Calculated properties

At the r2SCAN level, C2 Si1 V1 (space group P3m1, trigonal) (+1% [11-20] uniaxial strain) shows a lattice constant a of 3.114 Å, a lattice constant c of 15.56 Å, a density of 3.905 g/cm³, a mean distance to the nearest neighbour of 1.901 Å, a shortest distance from V to its first shell of neighbours of 1.907 Å and a longest distance from V to its first shell of neighbours of 2.037 Å.

According to HSE06, Ca1 O12 Sr3 Zr4 (space group P-42m, tetragonal) has a lattice constant a of 5.738 Å, a lattice constant c of 8.312 Å, a density of 5.216 g/cm³ and a mean distance to the nearest neighbour of 2.180 Å.

According to r2SCAN, Ta7 Ti1 (space group P4/mmm, tetragonal) has a lattice constant a of 4.676 Å, a lattice constant c of 6.578 Å, a density of 15.17 g/cm³, a mean distance to the nearest neighbour of 2.855 Å, a shortest distance from Ti to its first shell of neighbours of 2.865 Å and a longest distance from Ti to its first shell of neighbours of 2.865 Å.

According to PBEsol, Fe2 Mo1 Pt1 (space group I-4m2, tetragonal) (remark: doubtful) has a lattice constant a of 3.689 Å, a lattice constant c of 7.566 Å, a density of 12.99 g/cm³ and a mean distance to the nearest neighbour of 2.609 Å.

According to r2SCAN, K2 Ni1 O4 Pb1 (space group P2/m, monoclinic) (magnetic ordering: ferromagnetic) has a lattice constant a of 5.559 Å, a lattice constant b of 3.326 Å, a lattice constant c of 6.307 Å, a density of 6.070 g/cm³, a mean distance to the nearest neighbour of 2.264 Å and a β of the conventional cell of 106.8 °.

At the r2SCAN level, Mg1 Ni2 O5 (space group Cmcm, orthorhombic) (magnetic ordering: ferromagnetic) shows a lattice constant a of 3.735 Å, a lattice constant b of 10.52 Å, a lattice constant c of 10.32 Å, a density of 3.632 g/cm³ and a mean distance to the nearest neighbour of 1.771 Å.

Experiment gives O5 Sb2 (C2/c) a = 12.65, b = 4.78, c = 5.42 Å (powder, X-ray diffraction, on the paper's own axes) and a density of 6.7 g/cm³. At the r2SCAN level, O5 Sb2 (space group C2/c, monoclinic) shows a lattice constant a of 12.69 Å, a lattice constant b of 4.802 Å, a lattice constant c of 5.450 Å, a density of 6.662 g/cm³, a mean distance to the nearest neighbour of 1.946 Å and a β of the conventional cell of 103.8 °.

At the r2SCAN level, Nb1 Ta1 Te8 (space group P422, tetragonal) shows a lattice constant a of 6.617 Å, a lattice constant c of 6.931 Å, a density of 7.084 g/cm³ and a mean distance to the nearest neighbour of 2.894 Å.

According to r2SCAN, Ru1 Si2 V5 (space group P-4m2, tetragonal) has a lattice constant a of 4.644 Å, a lattice constant c of 4.706 Å, a density of 6.739 g/cm³ and a mean distance to the nearest neighbour of 2.390 Å.

As measured, C24H20ClNO2S2 (P-1) has a = 9.198, b = 9.549, c = 13.271 Å (single crystal, 150 K, single-crystal X-ray diffraction, on the paper's own axes). According to rVV10, C24H20ClNO2S2 (space group P-1, triclinic) has a lattice constant a of 9.154 Å, a lattice constant b of 9.508 Å, a lattice constant c of 13.11 Å, a density of 1.437 g/cm³ and a mean distance to the nearest neighbour of 1.197 Å.

At the r2SCAN+D3(BJ) level, C4H11NO2Te (space group Pmn21, orthorhombic) (P = 1.5 GPa) shows a lattice constant a of 8.066 Å, a lattice constant b of 6.776 Å, a lattice constant c of 5.645 Å, a density of 2.506 g/cm³, a mean distance to the nearest neighbour of 1.215 Å and a shortest distance from H to its first shell of neighbours of 1.027 Å.

At the PBEsol level, K1 Li1 Te2 Zn1 (space group I-4m2, tetragonal) shows a lattice constant a of 4.339 Å, a lattice constant c of 14.69 Å, a density of 4.402 g/cm³ and a mean distance to the nearest neighbour of 2.903 Å.

According to HSE06, KTlPb2Br6 (space group R3) has a lattice constant a of 8.090 Å, a lattice constant c of 20.77 Å, a density of 4.813 g/cm³ and a mean distance to the nearest neighbour of 3.097 Å.

At the r2SCAN+D3(BJ) level, S6 Te2 W3 Zr1 (space group Imm2, orthorhombic) (+2% [001] uniaxial strain) shows a lattice constant a of 3.323 Å, a lattice constant b of 25.86 Å, a lattice constant c of 5.923 Å, a density of 7.114 g/cm³, a mean distance to the nearest neighbour of 2.482 Å and a shortest distance from Te to its first shell of neighbours of 2.728 Å.

At the r2SCAN level, Ge6 Hf1 Ni6 (space group P6/mmm, hexagonal) shows a lattice constant a of 5.068 Å, a lattice constant c of 7.721 Å, a density of 9.342 g/cm³, a mean distance to the nearest neighbour of 2.444 Å, a shortest distance from Ni to its first shell of neighbours of 2.419 Å and a longest distance from Ni to its first shell of neighbours of 2.628 Å.

According to PBEsol, Co8 Fe2 Nb1 W1 (space group P-4m2, tetragonal) has a lattice constant a of 4.588 Å, a lattice constant c of 12.99 Å, a density of 10.45 g/cm³ and a mean distance to the nearest neighbour of 2.402 Å.

At the r2SCAN level, Ca2Ni6Cu3Ag (space group Imm2) shows a lattice constant a of 4.956 Å, a lattice constant b of 8.091 Å, a lattice constant c of 8.589 Å, a density of 7.047 g/cm³, a mean distance to the nearest neighbour of 2.500 Å and a shortest distance from Ca to its first shell of neighbours of 2.824 Å.

At the r2SCAN level, C2 Cu1 N3 (space group Pnma, orthorhombic) (P = 8 GPa) shows a lattice constant a of 15.14 Å, a lattice constant b of 3.086 Å, a lattice constant c of 5.393 Å, a density of 3.415 g/cm³, a mean distance to the nearest neighbour of 1.297 Å and a shortest distance from C to its first shell of neighbours of 1.169 Å.

At the r2SCAN level, Al3 Co4 Nb1 (space group I4/mmm, tetragonal) (-1% isotropic strain within the (001) plane) shows a lattice constant a of 4.061 Å, a lattice constant c of 11.71 Å, a density of 7.043 g/cm³, a mean distance to the nearest neighbour of 2.484 Å, a shortest distance from Nb to its first shell of neighbours of 2.520 Å and a longest distance from Nb to its first shell of neighbours of 2.520 Å.

At the r2SCAN level, C2 N2 Nb1 Ti3 (space group R-3m, rhombohedral) (P = 3 GPa) shows a lattice constant a of 3.050 Å, a lattice constant c of 29.90 Å, a density of 5.968 g/cm³, a mean distance to the nearest neighbour of 2.138 Å, a shortest distance from Ti to its first shell of neighbours of 2.128 Å and a longest distance from Ti to its first shell of neighbours of 2.167 Å.

At the r2SCAN level, Ag3 P1 Se4 (space group Pmn21, orthorhombic) (+3% isotropic strain within the (001) plane) shows a lattice constant a of 8.191 Å, a lattice constant b of 7.557 Å, a lattice constant c of 6.501 Å, a density of 5.533 g/cm³, a mean distance to the nearest neighbour of 2.391 Å and a shortest distance from Se to its first shell of neighbours of 2.223 Å.

At the r2SCAN+D3(BJ) level, Sc1 Se3 (space group Cmcm, orthorhombic) shows a lattice constant a of 3.785 Å, a lattice constant b of 23.39 Å, a lattice constant c of 3.786 Å, a density of 5.586 g/cm³, a mean distance to the nearest neighbour of 2.737 Å and a shortest distance from Sc to its first shell of neighbours of 2.797 Å.

In the lab, unstrained NiCO3 (calcite type, R-3c) shows a = 4.598, c = 14.723 Å (299 K, X-ray diffraction) and a density of 4.39 g/cm³. At the r2SCAN level, gaspéite (NiCO3) (-1% [1-100] uniaxial strain) (remark: not the ground state) shows a lattice constant a of 4.567 Å, a lattice constant c of 14.66 Å, a density of 4.439 g/cm³, a mean distance to the nearest neighbour of 1.442 Å, a shortest distance from Ni to its first shell of neighbours of 2.055 Å and a longest distance from Ni to its first shell of neighbours of 2.068 Å.

At the r2SCAN level, Ag3Au5Al6 (space group Amm2) (at 10 GPa) shows a lattice constant a of 4.733 Å, a lattice constant b of 4.733 Å, a lattice constant c of 19.14 Å, a density of 11.39 g/cm³, a mean distance to the nearest neighbour of 2.619 Å and a shortest distance from Al to its first shell of neighbours of 2.564 Å.